DFT results

crystal; space group; system; functional; result; experiment
intermetallic ZrAl2Sn; I4/mmm, no. 139; (112) surface plane; r²SCAN; work function φ 4.29 eV; -
yttrium tungsten molybdenum oxide (Y8WMo7O24); P1, no. 1; -; r2SCAN+U; ΔE_f -2.94 eV per atom; -
barium carbide (Ba2C3); Pnnm, no. 58; -; r²SCAN; "mass density 4.41 g/cm³; energy relative to competing phases -45 meV/atom; cohesive energy 5.53 eV per atom"; -
Ti4InAlN2; Pmmn; -; r²SCAN; K_0 161 GPa; -
lanthanum palladium oxide (La4Pd3O10); C2/m, no. 12; -; r²SCAN; net magnetization 0.06 μ_B/atom; -
intermetallic PtZn3; Pm-3m, no. 221; -; r2SCAN+rVV10; "shear modulus G 50 GPa; Young's modulus of elasticity 136 GPa"; -
MgNiIn4Al4F30; P-1, no. 2; -; r2SCAN+rVV10; "mass density 4.21 g/cm³; energy relative to competing phases 14 meV/atom; cohesive energy 4.67 eV per atom"; -
BiSiAsO5; P2_1, no. 4; -; r²SCAN; average volume per atom 16.7 Å³ per atom; -
Sr2CaAl2As2P2; C2/c, no. 15; start: r²SCAN; GW (G₀W₀@r2SCAN); theoretical band gap E_g 2.35 eV; -
Na2LiSb; P63/mmc; -; r2SCAN+rVV10; K_0 25 GPa; -
barium lead selenide (BaPbSe2); P2_1/c, no. 14; K_Ba; the study of a defect (r2SCAN, against HSE06's band edges, with one trapped carrier's self-interaction removed); ΔE_f of the defect at midgap under optimal growth conditions for its formation -0.18 eV; -
CaAs2O4; P4_2/mbc, no. 135; -; HSE; theoretical E_g^dir 3.67 eV; -
lutetium gold oxide (LuAu3O6); P3_121, no. 152; (0001) surface plane, slab: large; the study of adsorption in HSE06 (starting from r2SCAN's structures); OH adsorption energy (HSE06) 2.45 eV; -
calcium magnesium tin telluride (Ca3MgSnTe5); P3m1, no. 156; -; r2SCAN+rVV10; ΔE_f -1.34 eV per atom; -
K3Na2Au3Hf4O12; C2/m, no. 12; -; HSE; theoretical band gap E_g 3.42 eV; -
Hf3GaSi2; Cmcm; -; r²SCAN; net magnetization 0.00 μ_B/atom; -
scandium tantalum nitride (Sc3TaN4); Cmmm, no. 65; -; r²SCAN; average volume per atom 11.0 Å³ per atom; -
thallium indium selenide (TlInSe2); C2/c, no. 15; -; r2SCAN+rVV10; K_0 25 GPa; -
magnesium tungsten oxide (Mg3WO6); R-3, no. 148; -; r²SCAN; ΔE_f -2.75 eV per atom; -
Ti4CN3; Pm-3m; (100) surface; r²SCAN; specific surface energy 1.52 J/m²; -
NiPtAl; P-62m; -; r²SCAN; "mass density 11.97 g/cm³; energy relative to competing phases 82 meV/atom; cohesive energy 5.32 eV per atom; density of states at the Fermi level 0.53 per eV per atom"; -
nickel aluminum selenide (Ni5AlSe); P4/mmm, no. 123; -; r²SCAN; "shear modulus G 64 GPa; Young's modulus of elasticity 171 GPa"; -
KSiF5; R3m, no. 160; -; r²SCAN; ΔE_f -3.38 eV per atom; -
lanthanum vanadium oxide (LaVO4); I4_1/a, no. 88; -; r2SCAN+rVV10; average volume per atom 13.3 Å³ per atom; LaVO4 (P21/c): volume 13.90 Å³/atom (293 K, diffraction)